When trigonal CdSb$_2$O$_6$ [P321] is calculated with an optimally tuned hybrid (PBE-based), the tuned SR EXX fraction is 25.7 % and the second central moment of the Wannier function used in the tuning procedure is 0.86 Å².

When a neutral Ca vacancy in CaRh2B2 [Fddd] (Ca-rich) is calculated with r²SCAN, the ΔE$_f$ is 3.45 eV.

We ran GGA-PBEsol on the rhombohedral YHf$_2$ZrN$_4$ (01$\bar{1}$5) surface [R$\bar{3}$m] and found that its specific surface energy is 1.95 J m-2.

When LiPtAl2 [Fm-3m] is calculated with r²SCAN, the V/N is 13.8 Å3/atom. In experiments on LiPtAl2 (Fm-3m), the volume is 13.44 Å³/atom (diffraction).